According to DFT (r2SCAN), calcium ferrite-type CaAl₂O₄ has a density of 3.99 g/cm³, an energy above competing phases of 32 meV/atom and a cohesive energy of 6.24 eV/atom. In experiments on CaAl2O4 (orthorhombic), the density is 2.98 g/cm³ (single crystal).
At the DFT (r2SCAN) level, gamma′-Fe₃NiN shows a volume of 10.7 Å³/atom.
At the r2SCAN+rVV10 level, Li₂Zn(CO₃)₂ (R-3) shows a shear modulus of 28 GPa and a Young's modulus of 74 GPa.
According to DFT (r2SCAN), Li2Pt2H5 (Imma) has a magnetic moment of 0.00 μB/atom.
According to DFT (r2SCAN), Li2SiSe3 (Cmc21) has a theoretical band gap of 2.73 eV.
According to DFT (r2SCAN), V₃B₄ (Immm) has a magnetic moment of 0.00 μB/atom.
According to G0W0@r2SCAN, with r2SCAN's spin-orbit correction, Tl₂GeS₃ (P-1) (light: 520, lifetime: 1, gap: G0W0, bands: semilocal) has a theoretical band gap in the cell of 2.64 eV. When it is measured, the band gap is 2.3 eV.
At the hybrid DFT (HSE06) level, Cs₂TeO₄ (Pnma) shows a theoretical band gap of 4.92 eV.
According to hybrid DFT (HSE06), BaBe₂P₂ (I4/mmm) has a theoretical band gap of 0.83 eV.
At the DFT (r2SCAN) level, Sc₂NS (P6₃/mmc) shows a magnetic moment of 0.00 μB/atom.
At the the Wannier-Mott model (on r2SCAN's masses and permittivity) level, ordered Sn₀.₅Ge₀.₅O₂ (Cmmm) (remark: by the Wannier-Mott model) shows a theoretical binding energy of the exciton that the optical gap counts of 0.15 eV.
According to AFQMC on the volume (with the RPA's size correction), YAgHg₂F₈ (I-4m2) has a volume by AFQMC of 14.13 Å³ per atom and a correction by AFQMC to the volume of -0.4 %.
At the DFT (r2SCAN) level, Ca₃MgTe₄ (Cmmm) shows a density of 4.39 g/cm³, an energy above competing phases of 39 meV/atom and a cohesive energy of 3.80 eV/atom.
At the revTPSS level, C54-TiSi₂ shows a volume of 13.8 Å³/atom. In experiments on it, the volume is 14.14 Å³/atom (diffraction).
According to DFT (r2SCAN), HfMoMn (Imma) has a formation energy of -0.14 eV/atom.
At the DFT (r2SCAN) level, Mg2Ge3O8 (P63mc) shows a volume of 10.3 Å³/atom.
According to the RPA on the bulk modulus (on r2SCAN's orbitals), rock-salt HfC (Fm-3m) has a bulk modulus by the RPA of 244 GPa. As measured, it has a bulk modulus of 241 GPa (298 K).
At the hybrid DFT (HSE06) level, Mg3CdTe4 (P-4m2) shows a theoretical band gap of 2.70 eV. In the lab, Mg3CdTe4 (alloy, F-43m) shows a band gap of 2.8 eV (film).
At the DFT (PBEsol) level, Hf₅CuSn₃ (P6₃/mcm) shows a density of 12.16 g/cm³, an energy above competing phases of -13 meV/atom and a states at Fermi level of 0.77 per eV per atom.
According to DFT (r2SCAN), the (110) surface of Cu5O2(AsO4)2 (P-1) (against: water) has a semilocal ionisation energy of 6.25 eV, a semilocal electron affinity of 5.49 eV, a margin for making hydrogen at pH 7 without a hybrid of -1.46 eV, a margin for making oxygen at pH 7 without a hybrid of 0.99 eV and a limiting margin for splitting neutral water without a hybrid of -1.46 eV.
At the hybrid DFT (HSE06) level, K2LiBO3 (C2) shows a theoretical least direct gap of 5.54 eV.
At the hybrid DFT (HSE06) level, rutile GeO₂ shows a theoretical least direct gap of 3.74 eV. Measurements on GeO2 (P42/mnm) find a band gap of 4.68 eV (rutile).
At the G0W0 with spin-orbit coupling level, ordered CdTe₀.₈Se₀.₂ (R3m) shows a theoretical band gap of 1.19 eV. In the lab, CdTe0.8Se0.2 (alloy, F-43m) shows a band gap of 1.43 eV (photoluminescence).
According to DFT (PBEsol), Zr₃Cr₂Ga₆ (Pmmn) has a density of 7.49 g/cm³, an energy above competing phases of 59 meV/atom and a states at Fermi level of 0.38 per eV per atom.